rhombohedral indium sesquioxide(0001) surface, 9.7 Å thick by DFT-PBEsol -> ionization potential 6.6 eV [experiment: In2O3 (Ia-3): ionisation energy = 8.15 eV]
wurtzite cadmium(II) sulfide(11-20) surface, 10.5 Å thick by SCAN -> CBM depth below vacuum 4.3 eV [experiment: CdS (P63mc): electron affinity = 4.5 eV (n-type)]
PbSnI2Br2, sheet by DFT-PBEsol -> CBM depth below vacuum 4.2 eV
Zn3InAlO6 [R3m], neutral Zn vacancy (site 2 of 3), 33-atom cell, from the pure elements by PBEsol+D3(BJ) (remark: doubtful: it includes the strain energy of another functional's geometry) -> defect formation enthalpy ΔHf 6.4 eV
LaPt2GeSi [Pmm2] by DFT-PBEsol -> mean density of states in a window of roughly ±0.2 eV centred on EF 0.542 states/eV per atom, arithmetic mean of the Voigt and Reuss shear moduli 44.64 GPa, VRH Young's modulus 121.8 GPa
SnPtSe3S, sheet by hybrid DFT (HSE06) -> calculated energy band gap 1.7 eV
Ta₄Nb₂CN₂ [C2] by DFT-PBEsol (remark: doubtful: it includes the strain energy of another functional's geometry) -> heat of formation -1.0 eV atom⁻¹
ordered Sc₀.₅Al₀.₅N(110) surface [P4/mmm], 8.7 Å thick by hybrid DFT (HSE06) -> calculated energy band gap 2.5 eV
NiAs-type AuSn, Pd_Au, Pd doping level: 25% by DFT-PBEsol -> mean density of states in a window of roughly ±0.4 eV centred on EF 0.339 states/eV per atom
Nb6AlSb [Pm-3], neutral Al vacancy, 32-atom cell, from the pure elements by DFT-PBEsol (remark: doubtful: it includes the strain energy of another functional's geometry) -> defect formation enthalpy ΔHf 4.6 eV
wurtzite AlAs [P63mc], (11-20) surface, 12.0 Å film by DFT-PBE (remark: doubtful: it includes the strain energy of another functional's geometry) -> γ_surf 0.6 J m-2
Al₃PAs₂(11-20) surface [P3m1], 4.0 Å thick by PBE0@PBE -> calculated direct band gap 3.641 eV
germanium phosphide, two-dimensional structure by DFT-PBEsol -> CBM depth below vacuum 4.0 eV
alpha-zirconium monosilicide(010) surface [Pnma], 7.6 Å thick by DFT (r2SCAN) -> mean density of states in a window of roughly ±0.2 eV centred on EF 0.417 states/eV per atom
MnZnSe2 [P3m1], (11-20) surface, 4.0 Å film by PET-OMat-S (machine-learned potential) -> γ_surf 0.3 J m-2
antifluorite rubidium selenide(111) surface [Fm-3m], 9.2 Å thick by PBE+D3(BJ) -> calculated direct band gap 1.857 eV
YCI, neutral V_Y in a sheet, calculated in a cell of 24 atoms by DFT (r2SCAN) -> vertical distance between the top and bottom atoms 6.998 angstrom, average outward relaxation of the first-neighbor shell around the defect 0.135 angstrom, maximum atomic displacement in the host lattice 0.186 angstrom
ordered AlP₀.₄As₀.₆ [R3m], neutral Liᵢ, calculated in a cell of 40 atoms by DFT-PBEsol -> maximum atomic displacement in the host lattice 0.064 angstrom
indium aluminum phosphide (InAl₂P₃) [Imm2], (010) face, 11.9 Å thick by DFT-PBEsol -> average nearest-neighbor distance 2.378 angstrom, film thickness measured between the outermost atomic centers 10.51 angstrom, shortest interatomic distance 2.335 angstrom
diiron silicide(10-10) surface [P-3m1], 10.2 Å thick by DFT-PBE -> γ_surf 2.1 J m-2
SnGeSi₁₀ [Cm] by DFT-PBEsol (remark: doubtful: it includes the strain energy of another functional's geometry) -> enthalpy of mixing ΔH_mix from the Imm2 end members GeSi₅ and SnSi₅ 5.019 meV per atom
sudovikovite (platinum diselenide) by LDA (VWN) -> mean density of states in a window of roughly ±0.2 eV centred on EF 0.249 states/eV per atom
Zr2Si3Ge [C2], (100) surface, 4.5 Å film by DFT-PBE -> E_vac − EF 3.9 eV
lanthanum cobalt silicide (LaCoSi) [P4/nmm], (100) face, 6.0 Å thick by optB86b-vdW -> mean density of states in a window of roughly ±0.2 eV centred on EF 0.893 states/eV per atom
diarsenic trisulfide [P2₁/c], two-dimensional structure, N = 2 layers by MACE-MPA-0+D3(BJ) (machine-learned potential) -> cleaving energy 0.3 J m-2
MoSTe [P3m1], Sb_Te (site 3 of 4), 1 out of 12 by PBE+D3(BJ) (remark: doubtful) -> total magnetic moment per cell 0.323 μB, maximum atom-resolved spin moment 0.052 μB
hafnium titanium nitride (HfTi₂N₃) [P-3m1] by DFT-PBEsol -> bulk modulus B 286 GPa
ordered Ba₀.₂₅Sr₀.₇₅ [Fm-3m] by DFT (r2SCAN) -> mean density of states in a window of roughly ±0.4 eV centred on EF 1.416 states/eV per atom, arithmetic mean of the Voigt and Reuss shear moduli 6.00 GPa, VRH Young's modulus 15.22 GPa, mixing energy relative to Ba and Sr in the Im-3m structure -0.445 meV per atom, Poisson's ratio (Voigt–Reuss–Hill average) 0.269
BaCdAsF(100) surface [P4/nmm], 4.4 Å thick by rSCAN -> CBM depth below vacuum 2.7 eV
In₄AlP₂As₃(100) surface [C2], 18.7 Å thick by SCAN (remark: doubtful: it includes the strain energy of another functional's geometry) -> γ_surf 0.9 J m-2
zinc-blende aluminium phosphide [F-43m], Se_P, 1 out of 27 by DFT-PBEsol -> calculated max. energy gap near EF 1.504 eV, calculated gap between the highest occupied and lowest unoccupied levels 0.000 eV [experiment: undoped AlP (zincblende, F-43m): band gap = 2.45 eV (298 K, indirect)]
epsilon-Cu₃Sn [Pmmn] by MACE-MPA-0 (machine-learned potential) -> volume per atom 14 Å³/atom [experiment: volume = 14.05 Å³/atom (diffraction)]